We ran HSE06 hybrid DFT on In$_{2}$Sc$_{2}$Ni [No. 69] and found that its density of electronic states g(E) within roughly 0.4 eV on either side of the Fermi level is 0.570 states/eV per atom and its maximum zone-centre phonon frequency ω$_{max}$ of the modelled cell is 239.0 1/cm. When PB$_{3}$O$_{6}$ [No. 5] is calculated with HSE06+BSE, the binding energy of the first direct exciton is 1.091 eV, the lowest bright exciton energy is 5.087 eV and the RI at 589 nm (incl. excitons) is 1.879. We ran DFT (PBEsol) on Sc$_{3}$Mn$_{2}$Pd [No. 123] and found that its minimum optical phonon frequency ω$_{min}$ at the Γ point (imaginary modes negative) is 98.25 1/cm. We ran WC on MgHfPd$_{2}$ [No. 225] and found that its calculated energy band gap is 0.00 eV. We ran LAK on CdGa$_{2}$GeAs$_{4}$ [No. 121] (remark: doubtful: it includes the strain energy of another functional's geometry) and found that its E$_{f}$ is -0.30 eV/atom. We ran r2SCAN meta-GGA on TiNbMoGe [No. 99] and found that its density of electronic states g(E) within roughly 0.2 eV on either side of the Fermi level is 0.683 states/eV per atom, its mean Fermi velocity ⟨v$_{F}$⟩ is 3.582 10⁵ m/s, its direction-averaged ω$_{p}$ is 4.278 eV, its intraband plasma energy for polarisation parallel to the basal plane is 4.512 eV, its ω$_{p}$ ∥ c is 3.767 eV and its direction-averaged ρλ is 12.05 10⁻¹⁶ Ω m². We ran DFT (PBEsol) on Cu$_{4}$Al$_{3}$ [No. 71] and found that its average volume per atom is 12.8 Å^3/atom. We ran r2SCAN meta-GGA on Hg4Se3Te [R3m] (+2.4% biaxial strain in the (11-20) plane) and found that its unit-cell parameter a is 4.498 Å, its lattice parameter c is 44.57 Å, its volumetric mass density is 7.631 g cm⁻³, its average nearest-neighbor distance ⟨d$_{NN}$⟩ is 2.716 Å, its minimum first-shell distance around Te is 2.816 Å and its longest Te–neighbour distance in the first coordination sphere is 2.873 Å. When CsK$_{2}$AsO$_{4}$ [No. 121] (at 2.5 GPa) is calculated with r2SCAN meta-GGA, the ε$_{s}$ is 8.3. We ran HSE06 hybrid DFT on Ga$_{6}$N$_{2}$P$_{2}$BiSb [No. 1] and found that its density of electronic states g(E) within roughly 0.4 eV on either side of the Fermi level is 0.098 states/eV per atom, its maximum zone-centre phonon frequency ω$_{max}$ of the modelled cell is 589.4 1/cm and its energy of mixing ΔE$_{mix}$ (reference states: Ga$_{3}$NPSb and Ga$_{3}$NPBi, both in space group Cm) is 2.801 meV per atom. Measurements on unstrained MgTiO3 (R-3) find a band gap of 3.7 eV (298 K). When LiNbO3-type magnesium titanate (under uniaxial strain of +2% in the [11$\bar{2}$0] direction, other dimensions fixed) is calculated with HSE06 hybrid DFT, the calculated energy band gap is 5.06 eV. When CdPbAs$_{2}$ [No. 122] is calculated with PET-OMat-S+D3(BJ) (machine-learned potential), the elastic stiffness coefficient c$_{44}$ is 20.20 GPa, the Poisson's ratio (Voigt–Reuss–Hill average) is 0.371, the speed of sound (longitudinal, polycrystalline) is 3.135 km/s, the transverse sound velocity v$_{t}$ of the polycrystalline aggregate is 1.418 km/s and the elastic-constant Debye temperature T$_{D}$ is 153.4 K. As measured, FeTe (P63/mmc) has a = 3.8, c = 5.65 Å (NiAs type). As measured, FeTe (P4/nmm) has a density of 6.8 g/cm³. When FeTe (iron telluride) [No. 194] is calculated with r2SCAN meta-GGA, the unit-cell parameter a is 4.259 Å, the lattice parameter c is 5.096 Å, the volumetric mass density is 7.609 g cm⁻³, the average nearest-neighbor distance ⟨d$_{NN}$⟩ is 2.659 Å and the average distance from Fe to its 8 nearest neighbors is 2.714 Å. When Cs$_{4}$PI [No. 166] is calculated with TASK, the electron effective mass is 0.41 m0. As measured, MgO (rocksalt, Fm-3m) has a highest zone-centre phonon of 401 cm⁻¹ (powder, IR absorption). We ran PET-OMat-S (machine-learned potential) on MgO (magnesium oxide) [No. 156] (remark: without LO-TO splitting) and found that its maximum zone-center phonon frequency (no LO-TO splitting) is 649 1/cm. When Sr$_{3}$PdAs$_{4}$ [No. 71] (ε$_{biax}$ = -1.2% in the (001) plane) is calculated with r2SCAN meta-GGA, the unit-cell parameter a is 4.727 Å, the unit-cell edge length b is 5.755 Å, the lattice parameter c is 15.81 Å, the volumetric mass density is 5.166 g cm⁻³, the average nearest-neighbor distance ⟨d$_{NN}$⟩ is 2.737 Å and the minimum first-shell distance around Pd is 2.502 Å. When InB4N5 [Imm2] (at 3 GPa) is calculated with r2SCAN meta-GGA, the unit-cell parameter a is 2.698 Å, the unit-cell edge length b is 14.01 Å, the lattice parameter c is 3.862 Å, the volumetric mass density is 5.191 g cm⁻³, the average nearest-neighbor distance ⟨d$_{NN}$⟩ is 1.621 Å and the minimum first-shell distance around In is 2.047 Å. We ran r2SCAN meta-GGA on Cd$_{2}$Zr$_{2}$Zn [No. 139] and found that its c-axis resistivity scaling figure of merit (ρ$_{0λ}$) is 43.46 10⁻¹⁶ Ω m². When Sb2SnSe5 [P1] (-0.8% biaxial strain in the (001) plane) is calculated with rVV10, the minimum optical phonon frequency ω$_{min}$ at the Γ point (imaginary modes negative) is 33.91 1/cm. When Sc$_{3}$Pd$_{2}$Mg$_{3}$Si [No. 189] is calculated with r2SCAN meta-GGA, the E$_{f}$ is -0.54 eV/atom. When CaIrRuSi$_{2}$ [No. 119] is calculated with HSE06 hybrid DFT, the calculated energy band gap is 0.00 eV. Experiment gives Mn2O3 (Pbca) an ordered moment of 3.3 μB (for Mn, 2 K, neutron powder diffraction). We ran DFT (PBEsol) on corundum-type manganese(III) oxide and found that its density of electronic states g(E) within roughly 0.2 eV on either side of the Fermi level is 0.617 states/eV per atom, its DOS spin polarization near E$_{F}$ is -96.40 % and its largest atomic spin magnetic moment is 1.776 Bohr magnetons. We ran DFT (PBEsol) on CsRbAg2BrCl3 [Cm] and found that its transverse sound velocity v$_{t}$ of the polycrystalline aggregate is 1.198 km/s and its elastic-constant Debye temperature T$_{D}$ is 127.7 K. When Cs$_{2}$KRhCl$_{6}$ [No. 225] is calculated with r2SCAN meta-GGA, the electron effective mass is 0.97 m0.